Simulation summary

According to PET-OMat-S (machine-learned potential), RuMnVTi in No. 99 has a B<sub>0</sub> of 210 GPa.
When Si3N4 (Fd-3m) is measured, the bulk modulus is 308 GPa (cubic spinel (gamma), powder, quoted from earlier experiment). According to SevenNet-l3i5+D3(BJ) (machine-learned potential), γ-Si<sub>3</sub>N<sub>4</sub> has a B<sub>0</sub> of 366 GPa.
At the GGA-PBE level, Al<sub>2</sub>InN<sub>3</sub> in No. 36 shows a B<sub>0</sub> of 169 GPa.
Experimentally, Cu (Fm-3m) has a bulk modulus of 138 GPa (fcc). According to GGA-PBEsol, fcc Cu has a B<sub>0</sub> of 166 GPa.
According to PET-MAD-S 1.6 (machine-learned potential), NaAgF<sub>2</sub> in No. 166 has a B<sub>0</sub> of 59 GPa.
According to GGA-PBEsol, PbTiBa<sub>2</sub>O<sub>6</sub> in No. 225 has a B<sub>0</sub> of 147 GPa.
At the PET-OMat-S+D3(BJ) (machine-learned potential) level, Pt<sub>2</sub>CsTe<sub>3</sub> in No. 166 shows a B<sub>0</sub> of 24 GPa.
According to GGA-PBEsol, NbMoSi4 in Cmmm has a B<sub>0</sub> of 200 GPa.
At the SevenNet-l3i5 (machine-learned potential) level, Ru<sub>2</sub>Ta<sub>4</sub>C<sub>3</sub>N<sub>3</sub> in No. 189 shows a B<sub>0</sub> of 175 GPa.
According to PET-OMat-S (machine-learned potential), GaVC2 in P3m1 has a B<sub>0</sub> of 156 GPa.
At the PET-OMat-S (machine-learned potential) level, L12 Rh<sub>3</sub>Nb (7.5 GPa) shows a B<sub>0</sub> of 276 GPa.
At the MACE-MPA-0 (machine-learned potential) level, AlGa<sub>4</sub>BSb<sub>6</sub> in No. 8 shows a B<sub>0</sub> of 54 GPa.
According to MACE-MPA-0 (machine-learned potential), Ni2AgSn in Fm-3m has a B<sub>0</sub> of 132 GPa.
According to GGA-PBE, GeTiO<sub>3</sub> in No. 221 has a B<sub>0</sub> of 180 GPa.
Measurements on GaN (P63mc) find a bulk modulus of 188 GPa (hexagonal). According to GGA-PBEsol, wurtzite GaN has a B<sub>0</sub> of 188 GPa.
At the MACE-MPA-0 (machine-learned potential) level, trigonal Li2SrMgAsPO8 in P3, no. 143 shows a B<sub>0</sub> of 87 GPa.
At the PET-OMat-S (machine-learned potential) level, NiSnTe<sub>2</sub> in No. 166 shows a B<sub>0</sub> of 59 GPa.
According to PBEsol+D3, Zn<sub>4</sub>TeSe<sub>3</sub> in No. 215 has a B<sub>0</sub> of 69 GPa.
At the GGA-PBEsol level, Ti<sub>2</sub>N<sub>2</sub>O in No. 36 shows a B<sub>0</sub> of 104 GPa.
In the lab, InAs (zincblende, F-43m) shows a bulk modulus of 57.9 GPa. At the GGA-PBE level, InAs in No. 194 shows a B<sub>0</sub> of 59 GPa.
At the PET-MAD-S 1.6 (machine-learned potential) level, NbAlLiP<sub>3</sub> in No. 40 (remark: doubtful: it relaxed to a cell whose proportions differ from the given one's by over 8%) shows a B<sub>0</sub> of 57 GPa.
At the GGA-PBEsol level, Cu<sub>3</sub>AgO<sub>2</sub> in No. 166 shows a B<sub>0</sub> of 89 GPa.
When AlNi (Pm-3m) is measured, the bulk modulus is 166 GPa. At the GGA-PBEsol level, beta-AlNi shows a B<sub>0</sub> of 170 GPa.
Measurements on BN (P63mc) find a bulk modulus of 410 GPa (wurtzite). According to GGA-PBEsol, w-BN in No. 186 has a B<sub>0</sub> of 387 GPa.